Calculated properties

VSnSe2S2 (P3m1) by PBE+D3(BJ) -> magnetic moment 0.2 μ_B/atom
In4O4SeS (P-6m2), +1% biaxial strain in the (0001) plane, other dimensions held by DFT-LDA -> computed electronic band gap 0.0 eV
HfZr2Nb2N5 (R3m) by PW91 -> computed electronic band gap 0.0 eV
LuLaO3 (C2/m, no. 12) by r2SCAN meta-GGA -> lattice parameter a 13.43 Å, lattice parameter b 3.823 Å, cell length c 6.461 Å, theoretical density 8.160 g cm⁻³, avg. NN distance rNN 2.265 Å, lattice angle β of the conventional cell 117.4 °
PdPb2 (I4/mcm), -1% biaxial strain in the (001) plane by DFT (PBE) -> volume per atom 24 Å³/atom; vs experimental value: unstrained PdPb2 (I4/mcm): volume 22.95 Å³/atom (diffraction)
CdPb2Te3 (P-3m1, no. 164) by DFT (PBE) -> bulk modulus 41 GPa
MnCdSeTe (P3m1, no. 156) by DFT (PBE) -> theoretical density 5.061 g cm⁻³, avg. NN distance rNN 2.655 Å, lattice parameter a 4.438 Å, cell length c 14.39 Å, avg. NN distance at the Mn site (4 neighbors) 2.674 Å
ordered In0.25Ga0.5Al0.25P (Cm, no. 8) by revPBE -> computed electronic band gap 1.4 eV
rock-salt InAs (Fm-3m), +1.6% uniaxial strain along [110] by PET-MAD-S 1.6 (machine-learned potential) -> volume per atom 23 Å³/atom; vs experimental value: unstrained InAs (F-43m): volume 27.79 Å³/atom (diffraction)
Co8Si3Ge (Pm), spins ferromagnetic by DFT (PBE) -> N(E) within ~0.4 eV of EF 0.975 states/eV per atom, spin polarisation near the Fermi level -9.65 %, largest on-site spin moment 0.431 μ_B
Ga3P2As (P3m1) by GFN1-xTB (tight binding) -> volume per atom 23 Å³/atom
Ag4Zr3Ge2 (P-62m, no. 189) by rVV10 -> N(E) within ~0.2 eV of EF 0.453 states/eV per atom
Sn2OH2 (C2/m), -1.5% biaxial strain in the (010) plane by rev-vdW-DF2 (remark: doubtful: the gap is so narrow that the bands may be inverted) -> hole effective mass (harmonic mean over directions) 0.298 m_e
Cd6S5Te (P3m1, no. 156) by SevenNet-l3i5 (machine-learned potential) -> VRH shear modulus G 14.69 GPa, polycrystalline Young's modulus (Hill) 40.10 GPa, elastic modulus C11 69.77 GPa, elastic modulus C12 42.08 GPa, elastic modulus C13 35.72 GPa, elastic modulus C33 78.55 GPa
w-AlN by PBE0@PBE -> computed electronic band gap 6.2 eV; vs experimental value: band gap 6.2 eV (2H, 300 K)
BeCd2PbSe4 (Pmm2) by DFT (PBEsol) -> theoretical density 5.945 g cm⁻³, avg. NN distance rNN 2.467 Å, lattice parameter a 4.092 Å, lattice parameter b 9.255 Å, cell length c 5.583 Å, avg. NN distance at the Pb site (4 neighbors) 2.912 Å
ordered Sn0.75Ge0.25 (C2/m, no. 12), uniaxial strain ∥ [100]: -1.5% by DFT (PBEsol) -> distance from Sn to its farthest first-shell neighbor 3.121 Å, average lateral strain 0.505 %
WMoSe4 (P-6m2), -0.75% uniaxial strain along [0001] by PBE+D3(BJ) -> lattice parameter a 3.281 Å, cell length c 12.66 Å, theoretical density 8.379 g cm⁻³, avg. NN distance rNN 2.531 Å, shortest Mo–neighbor distance in the first coordination shell 2.527 Å, distance from Mo to its farthest first-shell neighbor 2.527 Å
GaTlSeTe (Fmmm, no. 69), uniaxial strain ∥ [100]: +1% by DFT (PBE) -> distance from Tl to its farthest first-shell neighbor 3.591 Å, average lateral strain -0.234 %
MgGeAs2 (Pna21, no. 33) by DFT (PBEsol) -> E_form -0.2 eV per atom
wurtzite GaN (P63mc, no. 186), uniaxial strain ∥ [1-100]: -1% by WC -> total energy per atom referenced to zero strain 1.238 meV atom⁻¹
Ag2GeO2 (C2/c) by DFT (PBEsol) (remark: without LO-TO splitting) -> maximum zone-center phonon frequency (no LO-TO splitting) 553 cm-1
PbGeO2, two-dimensional crystal by HSE06 hybrid DFT -> VBM depth below vacuum 5.2 eV
TaBiSr2O6 (P4/mmm, no. 123), pressurized to 12 GPa by r2SCAN+rVV10 -> N(E) within ~0.2 eV of EF 0.115 states/eV per atom
Pt7Li (Fm-3m, no. 225) by DFT (PBEsol) -> E_form -0.3 eV per atom
AgCuBr2 (R3m, no. 160), uniaxial strain ∥ [0001]: -3% by PET-OMat-S (machine-learned potential) -> total energy per atom referenced to zero strain 2.540 meV atom⁻¹, σ (uniaxial, tension positive) -1.003 GPa
ordered Hf0.5Ti0.5GeSi (F222, no. 22), (010) biaxial strain, ε = +0.8% by DFT (PBE) -> computed electronic band gap 0.0 eV
Al3Co6TaTi2 (Pmm2, no. 25) by DFT-LDA -> magnetic moment 0.0 μ_B/atom
Ti2PbSrO6 (I-42m, no. 121) by SevenNet-0 (machine-learned potential) -> lowest Γ-point phonon frequency excluding acoustic modes (imaginary reported as negative) -153.8 cm-1
InV3N4 (Pm-3m, no. 221) by DFT (PBEsol) (remark: not the ground state) -> volume per atom 10 Å³/atom
W2AlCuO8 (P2, no. 3) by MACE-MPA-0 (machine-learned potential) -> lowest Γ-point phonon frequency excluding acoustic modes (imaginary reported as negative) 92.67 cm-1
PdAg2O2 (Immm, no. 71), +2.25% [010]/[001] shear strain by optB88-vdW -> total energy per atom referenced to zero strain 0.205 meV atom⁻¹, shearing stress 0.205 GPa